First-principles data

DFT (r2SCAN) predicts that YB2C2 (space group P4/mbm) has a length of lattice vector a of 5.336 Å and a lattice constant c of 3.581 Å. In experiments on it, a = 5.351, c = 3.561 Å (powder X-ray diffraction).
DFT-PBE predicts that cerium dioxide (space group I4/mmm) (under +1.6% of biaxial strain in the (001) plane) has a length of lattice vector a of 3.925 Å and a lattice constant c of 5.415 Å.
DFT (LDA) predicts that Zr substituting for Nb (site 1 of 2) in Nb3Sb (space group P42/mmc) (under -2.4% of biaxial strain in the (001) plane, 1 in 24) has a length of lattice vector a of 5.078 Å, a lattice constant c of 5.322 Å, an avg. dopant–NN distance (14 neighbors) of 3.019 Å and a relative change in volume per atom of 0.457 %.
DFT-PBE predicts that Pb_Ag (next to 6 Ag and 6 Al) in Ag5Cu2Al5 (space group P3m1) (20% Pb) has a length of lattice vector a of 2.983 Å, a lattice constant c of 27.70 Å, an avg. dopant–NN distance (12 neighbors) of 3.396 Å and a relative change in volume per atom of 9.696 %.
PBE+D3(BJ) gives Te_I (site 3 of 4) in AgInI4 (space group P-3m1) (1 in 24) a length of lattice vector a of 4.220 Å, a lattice constant c of 25.78 Å, an avg. dopant–NN distance (3 neighbors) of 2.930 Å and a relative change in volume per atom of -0.582 %.
DFT-PBEsol gives chromium(II) fluoride (space group P2_1/c) (under -1.2% of biaxial strain in the (100) plane) a length of lattice vector a of 3.584 Å, a b of 4.615 Å and a lattice constant c of 5.446 Å. Experimentally, CrF2 (P21/c) has a = 3.505 Å (diffraction cell quoted from ICSD 31827, on the paper's own axes).
DFT-PBEsol predicts that Mn substituting for Fe in CrFeB4 (space group P-6m2) (1 in 4) has a length of lattice vector a of 2.770 Å, a lattice constant c of 6.955 Å, an avg. dopant–NN distance (8 neighbors) of 2.083 Å and a relative change in volume per atom of 0.211 %.
DFT-PBE predicts that MgCd2Te3 (space group P3m1) has a length of lattice vector a of 4.658 Å, a lattice constant c of 11.38 Å, a ρ_calc of 4.907 g/cm^3, a mean NN distance of 2.842 Å and a smallest interatomic separation of 2.819 Å.